Computed values

Experimentally, BaTiO3 (Pm-3m) has a band gap of 3.41 eV (thermal gap from high-temperature equilibrium conductivity (above 600 C), conductivity minimum vs PO2). With DFT-PBE, we obtain for cubic BaTiO3 [Pm-3m] a theoretical band gap of 1.76 eV.
Calculations on HgBa$_2$Ca$_2$Mn$_3$O$_8$ [P4/mmm, tetragonal] with DFT-PBEsol yield a density of states within about 0.4 eV of the Fermi level of 0.292 states/eV per atom, a spin polarisation near the Fermi level of 28.44 % and a largest spin moment on one atom of 3.209 μB.
Calculations on a sheet of Sn3GeSSe7 with hybrid DFT (HSE06) yield a theoretical band gap of 1.15 eV.
With DFT-PBEsol, we obtain for HfZrMo$_4$N$_6$ [P312, trigonal] a formation energy of -0.91 eV per atom.
With PBE+D3(BJ), we obtain for Mg$_3$Zn$_2$O$_5$ [Immm, orthorhombic] a hole mass (harmonic mean over directions) of 1.549 m_e.
Measurements on BN (F-43m) find a static permittivity of 7.1 (cubic, 300 K, IR reflectivity). Calculations on zinc-blende BN with DFT-PBEsol yield a static dielectric constant of 6.9.
Calculations on GaAl$_4$P$_4$As [R3m, rhombohedral] (under 8 GPa) with DFT-PBEsol yield a volume of 19.2 Å³ per atom.
Calculations on CaCu2O2 [I41/amd] (at 10 GPa) with DFT-PBE yield a change in volume of -10.66 %.
With DFT-PBEsol, we obtain for Sr$_2$PVO$_6$ [P4/mmm, tetragonal] a magnetic moment of 0.14 μB per atom.
With SevenNet-0+D3(BJ) (machine-learned potential), we obtain for In$_2$Ga$_2$PSbAs$_2$ [C2, monoclinic] (under uniaxial strain of +1% in the [010] direction) an energy relative to the unstrained cell of 0.359 meV/atom and a uniaxial stress, positive in tension of 0.448 GPa.
With WC, we obtain for Cu$_2$In$_2$HfSnO$_8$ [Imm2, orthorhombic] a density of states within about 0.4 eV of the Fermi level of 0.308 states/eV per atom, a spin polarisation near the Fermi level of -30.75 % and a largest spin moment on one atom of 0.142 μB.
Calculations on B2 VRu with DFT-PBE yield a formation energy of -0.22 eV per atom.
Calculations on Sn$_2$S$_3$Se [Pm, monoclinic] (biaxially strained by +3% in the (100) plane) with PBE+D3(BJ) yield a volume of 23.8 Å³ per atom.
With revTPSS, we obtain for antiperovskite Ca$_3$PbO [Pm$\bar{3}$m, cubic] a theoretical band gap of 0.00 eV.
With DFT-PBEsol, we obtain for PtCoNi$_6$ [P4/mmm, tetragonal] a density of 11.39 g/cm³, a mean distance to the nearest neighbour of 2.455 Å, a lattice constant a of 3.544 Å, a lattice constant c of 7.040 Å and a mean distance from the Pt site to its 12 nearest neighbours of 2.541 Å.
With PBE+D3(BJ), we obtain for AlB$_3$As$_4$ [Imm2, orthorhombic] a volume of 19.0 Å³ per atom.
With DFT-PBEsol, we obtain for Pt$_5$PdGe$_2$Si [Amm2, orthorhombic] (biaxially strained by +2.4% in the (001) plane) a longest distance from Pd to its first shell of neighbours of 2.884 Å and a strain normal to the (001) plane of -3.101 %.
Measurements on unstrained SiC (6-layer polytype, P63mc) find a volume of 10.36 Å³/atom (diffraction). With GFN1-xTB (tight binding), we obtain for moissanite-6H (SiC) (biaxially strained by -2% in the (0001) plane) a volume of 10.9 Å³ per atom.
In the lab, unstrained BP (F-43m) shows a volume of 11.77 Å³/atom (diffraction). With SCAN, we obtain for wurtzite BP [P63mc] (-0.5% biaxial strain in the (0001) plane) a volume of 11.4 Å³ per atom.
As measured, unstrained CrTe (NiAs type, P63/mmc) has an ordered moment of 2.45 μB (for Cr). Calculations on NiAs-type CrTe [P63/mmc] (+2% biaxial strain in the (0001) plane) with DFT (r2SCAN) (remark: not the ground state) yield a density of states within about 0.2 eV of the Fermi level of 1.082 states/eV per atom, a mean Fermi velocity of 3.281 10⁵ m/s and a largest spin moment on one atom of 3.750 μB.
With DFT-PBEsol, we obtain for Cd$_2$Zn$_2$Se$_2$TeS [P3, trigonal] a density of 5.478 g/cm³, a mean distance to the nearest neighbour of 2.473 Å, a lattice constant a of 7.179 Å and a lattice constant c of 13.72 Å.
With PET-OMat-S (machine-learned potential), we obtain for ThAsTe [P4/nmm, tetragonal] a bulk modulus of 71 GPa.
Measurements on GaP0.5As0.5 (alloy, F-43m) find a smallest direct gap of 2.04 eV (polycrystal, 1e+17 carriers per cm³, 300 K, electroreflectance). Calculations on Ga$_2$PAs [P3m1, trigonal] (under 3 GPa) with GW (G0W0 from PBEsol) yield a theoretical smallest direct gap of 1.667 eV.
Experimentally, LaAlO3 (Pm-3m) has a volume of 11.11 Å³/atom (diffraction). Calculations on cubic LaAlO3 [Pm-3m] with DFT-PBE yield a volume of 11.1 Å³ per atom.
Calculations on HfZrN$_2$ [C2/m, monoclinic] with DFT-PBE yield a shortest distance from N to its first shell of neighbours of 2.268 Å and a longest distance from N to its first shell of neighbours of 2.308 Å.
Calculations on ZrPtS$_4$ [P2/m, monoclinic] with MACE-MPA-0+D3(BJ) (machine-learned potential) (remark: without LO-TO splitting) yield a highest zone-center phonon of 328 cm⁻¹.
Calculations on Ba$_2$LaTaO$_6$ [R$\bar{3}$, rhombohedral] with GW (G0W0 from PBEsol) yield a theoretical smallest direct gap of 5.338 eV.
With DFT-PBEsol, we obtain for GaAl$_2$As$_3$ [Imm2, orthorhombic] (under 3 GPa) a hole mass (harmonic mean over directions) of 0.202 m_e.
With DFT-PBEsol, we obtain for ZrMoN$_2$ [C2/m, monoclinic] (+1.6% biaxial strain parallel to (001), zero out-of-plane strain) a mean distance to the nearest neighbour of 2.184 Å, a shortest distance from Mo to its first shell of neighbours of 2.122 Å and a longest distance from Mo to its first shell of neighbours of 2.377 Å.
Calculations on CdZnSSe [R3m] (-1% biaxial strain in the (0001) plane) with DFT-PBEsol yield an energy relative to the unstrained cell of 1.502 meV/atom and a mean in-plane stress, positive in tension of -1.038 GPa.
Calculations on B$_2$CO [P3m1, trigonal] with rev-vdW-DF2 yield a theoretical smallest direct gap of 2.314 eV.
Calculations on HgZnS$_2$ [P3m1, trigonal] with DFT-PBEsol yield a hole mass (harmonic mean over directions) of 0.173 m_e, a shear modulus (Hill average) of 22.32 GPa, a Young's modulus (Hill average) of 60.21 GPa, an elastic constant C11 of 91.11 GPa and an elastic constant C12 of 50.82 GPa.